With PBE, we obtain for Ga8FeDy2 (P4/mmm) an E_form of -0.45 eV atom⁻¹.

Calculations on RuS2 (ruthenium disulfide) (P-3m1) with PBE+D3(BJ) yield a mean atomic volume of 16.1 Å³/atom. Experiment gives RuS2 (Pa-3) a volume of 14.72 Å³/atom (diffraction).

With r2SCAN, we obtain for LiNa2CuSe2 (P-6m2) (+0.5% biaxial strain in the (0001) plane) a calculated lowest direct bandgap of 0.734 eV.

With MACE-MPA-0 (machine-learned potential), we obtain for Nb2Hg2O7 (Fd-3m) (+1% biaxial strain parallel to (001)) a mean atomic volume of 13.9 Å³/atom.

Calculations on In4Ga3As7 (R3m) (R3m order with 14% unlike pairs) with PBE yield a mean atomic volume of 27.1 Å³/atom.

With PBE+D3(BJ), we obtain for Al2NP (R3m) (-2% biaxial strain parallel to (0001)) a perpendicular strain ε_⊥ along the (0001) normal of 1.041 %.

With TPSS, we obtain for LiO3Cl (P2_1/m) (remark: doubtful: it includes the strain energy of another functional's geometry) an E_form of -0.56 eV atom⁻¹. Experimentally, LiO3Cl (phase not stated) has a formation enthalpy of -88.2 kcal/mol (298 K).

Calculations on CdS (cadmium sulfide) (P6_3mc) with PET-OMat-S (machine-learned potential) yield an E_form of -0.65 eV atom⁻¹. Experiment gives CdS (α (hexagonal), P63mc) a formation enthalpy of -162 kJ/mol (298 K).

With PBE, we obtain for GeSi6C7 (I-4m2) (-2% biaxial strain parallel to (100)) a calculated band gap E_g of 1.12 eV.

With CHGNet 0.3.0 (machine-learned potential), we obtain for NiPdCoFe (Pmmm) (-3% biaxial strain parallel to (100)) a mean atomic volume of 12.1 Å³/atom.

With PBEsol, we obtain for Mn2SSe (C222) a largest on-site spin moment of 3.934 Bohr magnetons.

Calculations on BeCd2SeTe2 (P3m1) with PBE yield a single-crystal elastic constant C13 of 28.64 GPa, a single-crystal elastic constant C33 of 90.09 GPa, a single-crystal elastic constant C44 of 14.98 GPa, a ν_VRH of 0.320, a polycrystalline P-wave velocity of 3.529 km s⁻¹ and a transverse wave speed c_T in a polycrystalline solid of 1.815 km s⁻¹.

Calculations on AlBN2 (P3m1) (under 3 GPa) with PBE+D3(BJ) yield a mean atomic volume of 10.3 Å³/atom.

With r2SCAN+D3(BJ), we obtain for Bi2Mg2Sr (P-3m1) a mean atomic volume of 31.6 Å³/atom.

Calculations on MnZn3SeTe3 (Amm2) (at 4 GPa) with TASK yield a calculated band gap E_g of 1.79 eV.

Calculations on CoMn3B2 (Fmm2) with optB86b-vdW (remark: doubtful: it includes the strain energy of another functional's geometry) yield an E_form of -0.36 eV atom⁻¹.